crystal; space group; system; measured; method; remark; result
Hf3Zr; Pmm2; +1.2% biaxial strain in the (010) plane; -; PET-OMat-S (machine-learned potential); without LO-TO splitting; highest zone-center phonon frequency 136 cm⁻¹
YKS₂; R3̄m, #166; -; -; PBE; -; "shear modulus (Hill average) 27.84 GPa; Young's modulus (Hill average) 68.74 GPa; elastic constant C11 90.66 GPa; elastic constant C12 24.35 GPa; elastic constant C13 22.32 GPa"
rocksalt GaAs; Fm3̄m, #225; -; GaAs (F-43m): volume = 22.59 Å³/atom (diffraction); LDA; -; volume 19 Å³ per atom
BiPbSbTe₄; I4̄m2, #119; pressurized to 1 GPa; -; r2SCAN; -; "lattice constant a 6.250 Å; lattice constant c 12.56 Å; density 7.094 g/cm³; mean distance to the nearest neighbour 3.092 Å; shortest distance from Te to its first shell of neighbours 3.083 Å; longest distance from Te to its first shell of neighbours 3.191 Å"
GeSi₂N₄; Pm, #6; (001) biaxial strain, ε = -1%; -; PBE; -; computed smallest direct gap 3.537 eV
Ga₃PAsSb; P3m1, #156; -; -; LDA; doubtful; "shear modulus (Hill average) 39.02 GPa; Young's modulus (Hill average) 98.57 GPa; elastic constant C11 123.2 GPa; elastic constant C12 47.99 GPa; elastic constant C13 34.06 GPa; elastic constant C33 145.2 GPa"
CoPtCuNi; P4mm; -; -; PBE; -; volume 12 Å³ per atom
InAlB₂Sb₄; P4̄m2, #115; (110) biaxial strain, ε = +2%; -; PBE; -; "density of states within about 0.4 eV of the Fermi level 0.158 states/eV per atom; energy relative to the unstrained cell 5.779 meV/atom; mean in-plane stress, positive in tension 1.766 GPa"
ZrSiSe4; P-4m2; at 0.5 GPa; -; PBEsol; -; volume 22 Å³ per atom
Al7P6As; R3m; -; -; GFN1-xTB (tight binding); -; bulk modulus 69 GPa
Fe2Co2Ni; C2/m; at 10 GPa; -; SevenNet-0 (machine-learned potential); -; volume 10 Å³ per atom
MoWS₄; -; sheet, uniaxially strained by +3.2% along a shortest lattice vector; -; GFN1-xTB (tight binding); -; lowest optical phonon at the zone centre (negative if imaginary) 111.1 cm⁻¹
hcp Ti; -; -; volume = 17.66 Å³/atom (diffraction); MACE-MPA-0 (machine-learned potential); -; volume 17 Å³ per atom
Mo; P63/mmc; -; Mo (Im-3m): volume = 15.58 Å³/atom (diffraction); PBE+SOC; -; volume 16 Å³ per atom
PtAs₂O₆; P3̄1m, #162; -; -; WC; without LO-TO splitting; highest zone-center phonon frequency 532 cm⁻¹
Ni₆SbS₂; I4mm, #107; -; -; LDA; -; density of states within about 0.2 eV of the Fermi level 0.804 states/eV per atom